1. SrAl2Si2 in P-3m1, no. 164: TPSS volume 23 Å³/atom
2. rock-salt YN in Fm-3m: optB86b-vdW volume 15 Å³/atom; vs observed: volume = 14.65 Å³/atom (diffraction)
3. Al7P3As2Sb2 in R3m, no. 160: SevenNet-0 (machine-learned potential) lowest optical phonon at the zone centre (negative if imaginary) 27.58 cm⁻¹
4. SiGe in R-3m, no. 166, +2% biaxial strain in the (10-10) plane: Tersoff (force field) energy relative to the unstrained cell 9.373 meV/atom, mean in-plane stress, positive in tension 3.432 GPa